formula & space group & theory & remark & result & experimental value \\
\hline
KCuCoSe2 & Cccm & DFT (r2SCAN) & - & largest atomic moment 2.19 μB; magnetisation 0.00 T; lead of parallel spins over the best other order -119 meV per magnetic atom & - \\
monoclinic TiVO₄ & P2₁ & r2SCAN+rVV10 & - & largest atomic moment 0.74 μB; magnetisation 0.19 T; lead of parallel spins over the best other order 2 meV per magnetic atom & - \\
orthorhombic FeNbO₃ & Pnma & r2SCAN+U & - & largest atomic moment 3.38 μB; magnetisation 0.63 T; size of the spin polarisation at Fermi level 100 %; lead of parallel spins over the best other order 52 meV per magnetic atom & - \\
tetragonal Ba₂MnNbO₆ & I4/mmm & r2SCAN+rVV10 & - & largest atomic moment 3.23 μB; magnetisation 0.00 T; lead of parallel spins over the best other order -14 meV per magnetic atom & - \\
tetragonal Ca₂CuO₂Br₂ & I4/mmm & r2SCAN+rVV10 & - & largest atomic moment 0.50 μB; magnetisation 0.00 T; lead of parallel spins over the best other order -88 meV per magnetic atom & - \\
orthorhombic AgPdO₃ & Cmmm & DFT (r2SCAN) & the magnetic order is undecided & largest atomic moment 0.20 μB; magnetisation 0.06 T; size of the spin polarisation at Fermi level 18 %; lead of parallel spins over the best other order 1 meV per magnetic atom & - \\
cubic U₃BiN & Pm3̄m & DFT (r2SCAN) & the magnetic order is undecided & largest atomic moment 2.29 μB; magnetisation 1.10 T; size of the spin polarisation at Fermi level 67 %; lead of parallel spins over the best other order 0.2 meV per magnetic atom & - \\
orthorhombic Co₄Mn₅S₈Cl₂ & Pmm2 & r2SCAN+rVV10 & the magnetic order is undecided & largest atomic moment 4.18 μB; magnetisation 0.15 T; lead of parallel spins over the best other order -178 meV per magnetic atom & - \\
Na4Mn2(P2O7)F6 & P2/c & r2SCAN+U & the magnetic order is undecided & largest atomic moment 3.29 μB; magnetisation 0.00 T; lead of parallel spins over the best other order -2 meV per magnetic atom & - \\
K2MgCrF6 & Cmmm & r2SCAN+U & - & largest atomic moment 3.11 μB; magnetisation 0.00 T; lead of parallel spins over the best other order -2 meV per magnetic atom & - \\
tetragonal Ba₂FeSnO₆ & P4mm & DFT (r2SCAN) & - & largest atomic moment 3.15 μB; magnetisation 0.35 T; size of the spin polarisation at Fermi level 100 %; lead of parallel spins over the best other order 9 meV per magnetic atom & - \\
monoclinic Cu₂O(SeO₄) & C2/m & DFT (r2SCAN) & - & largest atomic moment 0.64 μB; magnetisation 0.00 T; lead of parallel spins over the best other order -17 meV per magnetic atom & - \\
monoclinic Er₂CoGe₂ & C2/m & DFT (r2SCAN) & 4f moments left out & largest atomic moment 0.89 μB; magnetisation 0.00 T; size of the spin polarisation at Fermi level 0.0 %; lead of parallel spins over the best other order -11 meV per magnetic atom & - \\
Gd3Zn11 & Immm & DFT-PBE & - & largest atomic moment 7.06 μB; magnetisation 0.99 T; size of the spin polarisation at Fermi level 23 %; lead of parallel spins over the best other order 1 meV per magnetic atom & - \\
orthorhombic SrCaMn₂O₆ & Pmn2₁ & DFT-PBEsol & - & largest atomic moment 2.19 μB; magnetisation 0.00 T; lead of parallel spins over the best other order -107 meV per magnetic atom & - \\
rhombohedral Y₂Co₁₁Ni₆ & R3̄m & DFT (r2SCAN) & - & largest atomic moment 1.93 μB; magnetisation 1.06 T; size of the spin polarisation at Fermi level 54 %; lead of parallel spins over the best other order 91 meV per magnetic atom & - \\
K2MnCl4 & Cmce & r2SCAN+U+rVV10 & - & largest atomic moment 4.45 μB; magnetisation 0.00 T; lead of parallel spins over the best other order -32 meV per magnetic atom & - \\
hexagonal LaMn₂Pt₃ & P6/mmm & DFT (r2SCAN) & - & largest atomic moment 3.91 μB; magnetisation 0.88 T; size of the spin polarisation at Fermi level 20 %; lead of parallel spins over the best other order 4 meV per magnetic atom & - \\
monoclinic ScTi₃S₆ & C2/m & DFT (r2SCAN) & - & largest atomic moment 0.58 μB; magnetisation 0.00 T; size of the spin polarisation at Fermi level 0.0 %; lead of parallel spins over the best other order -5 meV per magnetic atom & - \\
cubic TaPtSn & F4̄3m & DFT-PBE & - & largest atomic moment 0.33 μB; magnetisation 0.10 T; size of the spin polarisation at Fermi level 51 %; lead of parallel spins over the best other order 6 meV per magnetic atom & - \\
Sr2CrOsO6 & Fm-3m & DFT (r2SCAN) & - & largest atomic moment 2.20 μB; magnetisation 0.00 T; lead of parallel spins over the best other order -327.3 meV per magnetic atom & Sr2CrOsO6 (R-3): ordered moment 2.03 μB (for Cr, give or take 0.3, at 2 K, by neutron diffraction, on a powder); Sr2CrOsO6 (R-3): saturation moment per atom 0.022 μB (polycrystal, 4.5 K, vibrating-sample magnetometry up to 35 T) \\
Mn2TiVO6 & P1 & r2SCAN+U & - & largest atomic moment 4.11 μB; magnetisation 0.00 T; lead of parallel spins over the best other order -15 meV per magnetic atom & - \\
orthorhombic NiMnSnO₄ & Imma & r2SCAN+U & - & largest atomic moment 4.22 μB; magnetisation 0.41 T; lead of parallel spins over the best other order -50 meV per magnetic atom & - \\
EuIF & P4/nmm & DFT (r2SCAN) & the magnetic order is undecided & largest atomic moment 6.78 μB; magnetisation 1.00 T; lead of parallel spins over the best other order 0.0 meV per magnetic atom & - \\
MnCl3 & Fddd & DFT-PBE & - & largest atomic moment 3.38 μB; magnetisation 0.00 T; lead of parallel spins over the best other order -54 meV per magnetic atom & - \\
monoclinic Cu₂Fe₂SeS₃ & C2 & r2SCAN+rVV10 & - & largest atomic moment 3.34 μB; magnetisation 0.00 T; lead of parallel spins over the best other order -388 meV per magnetic atom & - \\
monoclinic Cu₂MnO₄ & P2₁/c & DFT (r2SCAN) & - & largest atomic moment 2.47 μB; magnetisation 0.17 T; lead of parallel spins over the best other order 9 meV per magnetic atom & - \\
triclinic Na₂WTcO₆ & P1̄ & DFT (r2SCAN) & - & largest atomic moment 1.25 μB; magnetisation 0.00 T; lead of parallel spins over the best other order -168 meV per magnetic atom & - \\
tetragonal LiMnO₂ & I4₁/amd & r2SCAN+U & - & largest atomic moment 3.30 μB; magnetisation 0.00 T; lead of parallel spins over the best other order -57 meV per magnetic atom & LiMnO2 (Pmmn): ordered moment 3.69 μB (for Mn, at 11 K, by neutron diffraction, on a powder) \\
triclinic NiCl₃ & P1̄ & r2SCAN+U+rVV10 & - & largest atomic moment 1.18 μB; magnetisation 0.00 T; lead of parallel spins over the best other order -9 meV per magnetic atom & - \\
orthorhombic Li₁₀Mn₈Ni₉Ge₉ & Imm2 & DFT (r2SCAN) & - & largest atomic moment 3.73 μB; magnetisation 0.82 T; size of the spin polarisation at Fermi level 38 %; lead of parallel spins over the best other order 42 meV per magnetic atom & - \\
rhombohedral Fe₃VO₆ & R3 & r2SCAN+U & - & largest atomic moment 3.90 μB; magnetisation 0.34 T; lead of parallel spins over the best other order -94.8 meV per magnetic atom & - \\